Calculated properties

| Crystal | Space group | System | Method | Remark | Result | measured |
|---|---|---|---|---|---|---|
| Ta4Nb4NiPd3 | I4mm | - | PBEsol | - | density of states within about 0.4 eV of the Fermi energy 0.779 states/eV per atom | - |
| Zr3V2Zn | P4/mmm | - | HSE06 | not the ground state; doubtful: it relaxed to a cell whose proportions differ from the given one's by over 8% | density of states within about 0.2 eV of the Fermi energy 0.692 states/eV per atom; Hill shear modulus 44.98 GPa; aggregate Young's modulus Y (VRH) 119.1 GPa; C11 174.2 GPa; C12 99.96 GPa; C13 74.33 GPa | - |
| BeCdO2 | I-42d | at 3 GPa | r2SCAN+D3(BJ)-ATM | - | V/N 10.1 Å^3/atom | - |
| Be2PN3 | Cmc21 | [001] axis strained uniaxially by +1.5% | r2SCAN | - | static relative permittivity 8.8 | - |
| V4InSiC2 | P-6m2 | - | PBEsol | - | bulk modulus 192 GPa | - |
| YSc2InN4 | P4mm | biaxially strained by +2.25% in the (001) plane, cell otherwise fixed | PBE0 | - | calculated band-gap energy 2.22 eV | - |
| SrSiN2 | I-42d | - | DD-r2SCANH | - | calculated band-gap energy 5.40 eV | SrSiN2 (P21/c): band gap 4.2 eV (powder, diffuse reflectance) |
| CuHf3N4 | Pm-3m | - | PET-MAD-S 1.6 (machine-learned potential) | without LO-TO splitting | highest-frequency Γ mode without LO–TO splitting 532 cm^-1 | - |
| Sr2CuInO3S | P4/nmm | -0.8% biaxial strain in the (001) plane | r2SCAN | without LO-TO splitting | highest-frequency Γ mode without LO–TO splitting 678 cm^-1 | - |
| GdGa3O6 | R3 | - | PBEsol | - | formation energy per atom -2.27 eV/atom | - |
| Al3PBiSb | P3m1 | - | PBEsol | - | wavenumber of the lowest-lying optical phonon at the Brillouin zone centre (negative if imaginary) 26.01 cm^-1 | - |
| Mg2AgInSe4 | I-42m | - | r2SCAN | - | wavenumber of the lowest-lying optical phonon at the Brillouin zone centre (negative if imaginary) 46.50 cm^-1; lattice thermal conductivity (κxx + κyy + κzz)/3 at room temperature 2.457 W m⁻¹ K⁻¹; phonon thermal conductivity perpendicular to the c-axis at room temperature 2.570 W m⁻¹ K⁻¹; c-axis lattice thermal conductivity at room temperature 2.230 W m⁻¹ K⁻¹; mean κ_lat of the monoisotopic crystal at room temperature 2.489 W m⁻¹ K⁻¹ | - |